Formula & Space group & Case & Method & Remark & CBM depth below vacuum [eV] & experiment \\
\hline
ZrSnS$_{4}$ & - & two-dimensional crystal & LDA & - & 6.53 & - \\
HfZrSeS$_{3}$O$_{2}$ & - & two-dimensional crystal, at an in-plane biaxial strain of -2% & PBE & doubtful & 4.11 & - \\
In$_{4}$AlAs$_{5}$ & Cm & (010) face, 8.6 Å slab & r2SCAN & - & 3.98 & - \\
3R-WS2 & R3m & sheet, 1 layer & HSE06@PBE & - & 3.53 & - \\
cuprite (cuprous oxide) & - & (111) face, 7.5 Å slab & LDA & - & 4.53 & Cu2O (cuprite, Pn-3m): electron affinity 3.3 eV (approximate) \\
vanadium pentoxide (V$_{2}$O$_{5}$) & - & (010)-oriented film, thickness ≈ 12 Å & PBE & - & 5.42 & - \\
TiSnO$_{4}$ & Cmmm & (100) face, 10.0 Å slab & PBEsol & - & 6.73 & - \\
SiCO4 & Cc & (010) surface, 7.8 Å film & PBE0@PBE & - & 1.81 & - \\
BiCuSeO & P4/nmm & (100) face, 9.7 Å slab & r2SCAN & - & 4.07 & - \\
InAl2BSb4 & R3m & (11-20) surface, 8.4 Å film & r2SCAN & - & 4.10 & - \\
rhombohedral germanium selenide & - & two-dimensional crystal, 2-layer stack & LDA & doubtful & 4.56 & GeSe (Pnma): electron affinity 4.27 eV (ionisation energy less the band gap) \\
cubic CsO$_{4}$Cl & - & (001) face, 4.0 Å slab & PBE0@PBE & - & 0.73 & - \\
In$_{2}$SeS & P$\bar{3}$m1 & two-dimensional crystal, 3-layer stack & PBEsol+D3 & doubtful & 4.78 & - \\
Si2GeSn & P3m1 & (11-20) surface, 10.3 Å film, hydrogen-capped & PBEsol & - & 3.55 & - \\
GeSi$_{2}$N$_{4}$ & P2$_{1}$/m & (010) face, 7.4 Å slab & optB88-vdW & - & 5.02 & - \\
SrAgSeF & P4/nmm & (100) face, 8.4 Å slab & PBEsol & - & 3.03 & - \\
HfZrSe$_{4}$ & P2$_{1}$/m & two-dimensional crystal, 2-layer stack & LDA & - & 5.39 & - \\
GaAl$_{3}$Sb$_{4}$ & R3m & (11$\bar{2}$0) face, 10.9 Å slab & PBEsol & - & 4.35 & - \\
silver carbonate (Ag$_{2}$CO$_{3}$) & P2$_{1}$/m & (001) face, 5.0 Å slab & RPBE & - & 3.97 & - \\
MgCd$_{3}$S$_{2}$Se$_{2}$ & Cm & (010) face, 6.3 Å slab & PBEsol+D3 & - & 3.99 & - \\
InAlN$_{2}$ & R3m & (11$\bar{2}$0) face, 5.0 Å slab & HSE06@PBE & - & 4.32 & - \\
SnO2 & - & sheet & LDA & - & 5.93 & - \\
TiO2-II & Pbcn & (001) surface, 7.3 Å film & PBEsol & - & 4.52 & TiO2 (phase not stated): electron affinity 4.1 eV \\
rhombohedral lanthanum aluminate & - & (11$\bar{2}$0) face, 10.7 Å slab & PBEsol & - & 2.55 & - \\